First-principles data

| Formula | Symmetry | Case | Method | Result | experimental value |
|---|---|---|---|---|---|
| NaGaP | C2/m | - | QSGW with the vertex | quasiparticle band gap from QSGW including vertex corrections 1.39 eV; minimum direct band gap from QSGW with vertex corrections 1.67 eV | - |
| BaSeF6 | R-3m, no. 166 | - | DFT-HSE06 | computed minimum direct energy gap 5.55 eV; computed band gap with SOC 5.35 eV | - |
| (210)-oriented OsHf5Sb2 surface | I4/mcm, no. 140 | - | DFT-r2SCAN | surface energy γ 1.50 J/m² | - |
| AlMn3C | Pm-3m, no. 221 | - | DFT-r2SCAN | mean atomic volume 12.4 A^3/atom | - |
| Pd5Te8Se2 | Cm, no. 8 | - | r2SCAN+rVV10 | heat of formation -0.34 eV/atom | - |
| (100)-oriented GaPt3La2Si4 surface | P-4m2, no. 115 | - | DFT-r2SCAN | surface energy γ 1.24 J/m² | - |
| Ni5Mn2Ge | P4/mmm, no. 123 | - | DFT-r2SCAN | G-modulus 79 GPa; elastic modulus (E) 206 GPa | - |
| (001)-oriented stannite SnHgCu2Te4 surface | - | - | r2SCAN+rVV10 | ionisation energy 4.80 eV | - |
| InCu4Mn | P6_3mc, no. 186 | - | DFT-r2SCAN | G-modulus 47 GPa; elastic modulus (E) 126 GPa | - |
| (102)-oriented ZnRhDy surface | Pnma, no. 62 | slab: large | DFT-r2SCAN | energy of sulfur adsorption with the regularized-restored SCAN (r²SCAN) functional -3.205 eV | - |
| La5C2I9 | P-1, no. 2 | - | r2SCAN+rVV10 | magnetic moment per atom 0.00 μB per atom | - |
| Ga8Cd7MgP8S8 | P1, no. 1 | - | r2SCANh | magnetic moment per atom 0.00 μB per atom | - |
| Ni3Zr3Sb4 | I-43d, no. 220 | - | DFT-r2SCAN | mean atomic volume 18.8 A^3/atom | volume = 18.60 Å³/atom (295 K, diffraction) |
| SrAl4O7 | C2/c | - | an optimally tuned hybrid with spin-orbit coupling | computed E_gap 7.49 eV | SrAl4O7 (C2/c): optical gap = 5.11 eV (powder, doped with 15% Dy3+, combustion synthesis, UV absorption) |
| Zn2TeSe | R3m | - | DFT-r2SCAN | ε∞ (r2SCAN) 7.22 | - |
| AlGa7Sb8 | F-43m, no. 216 | - | DFT-HSE06 | computed E_gap 0.84 eV | - |